Calculated properties

We ran PBE on HfZr3O8 (R-3m, no. 166) and found that its mean electron effective mass is 0.83 electron masses. We ran MACE-MPA-0 (machine-learned potential) on MgZn3S4 (P3m1, no. 156) (remark: without LO-TO splitting) and found that its highest zone-center phonon frequency is 361 cm⁻¹. When Sn2GeC (Cm, no. 8) is calculated with PBEsol, the density of states within about 0.2 eV of the Fermi level is 0.435 states/eV per atom and the mean Fermi velocity is 6.168 10⁵ m/s. Experiment gives Zn3TeO6 (C2/c) a volume of 11.32 Å³/atom (293 K, diffraction). When Zn3TeO6 (zinc orthotellurate) (R3, no. 146) is calculated with SevenNet-l3i5 (machine-learned potential), the volume is 11 Å³ per atom. When YAgO2 (P-6m2) (started as P-6m2) is calculated with MACE-MPA-0 (machine-learned potential), the elastic constant C44 is 28.18 GPa and the Poisson's ratio (Hill average) is 0.417. When CrVO3 (R3c, no. 161) is calculated with PBEsol, the formation energy is -2.2 eV per atom. When Co4Pd3Ni (Amm2) is calculated with PBE, the density of states within about 0.2 eV of the Fermi level is 1.002 states/eV per atom, the spin polarisation near the Fermi level is -71.13 % and the largest spin moment on one atom is 1.859 μB. We ran LDA on PtCo5Pd2 (P3m1) and found that its volume is 12 Å³ per atom. We ran PBE on CaPbSn2O6 (P4/mmm, no. 123) and found that its lowest optical phonon at the zone centre (negative if imaginary) is -131.5 cm⁻¹. When CsSrCl3 (cesium strontium chloride) (Cm, no. 8) (-0.75% [100] uniaxial strain) is calculated with LDA, the computed band gap is 4.7 eV. We ran PET-OMAD-S (machine-learned potential) on ZrSi5C3Ge3 (P3m1, no. 156) and found that its formation energy is 0.2 eV per atom. We ran r2SCAN on WTi3Si2Ge2 (Pm, no. 6) and found that its lattice constant a is 4.930 Å, its lattice constant b is 3.055 Å, its lattice constant c is 8.160 Å, its density is 7.145 g/cm³, its mean distance to the nearest neighbour is 2.634 Å and its β of the conventional cell is 90.34 °. When GeBr4 (germanium tetrabromide) (P21/c, no. 14) is calculated with rev-vdW-DF2, the mean electron effective mass is 0.80 electron masses. We ran HSE06@PBE on γ-yttrium pyrosilicate (P21/c, no. 14) (-2.25% (001) biaxial strain) and found that its computed smallest direct gap is 6.977 eV. We ran PET-OMat-S (machine-learned potential) on TiVO4 (P21/c, no. 14) (-2.4% [100] uniaxial strain) and found that its volume is 10 Å³ per atom. When VCo2NiSi2 (P21/m, no. 11) is calculated with SevenNet-l3i5 (machine-learned potential), the volume is 12 Å³ per atom.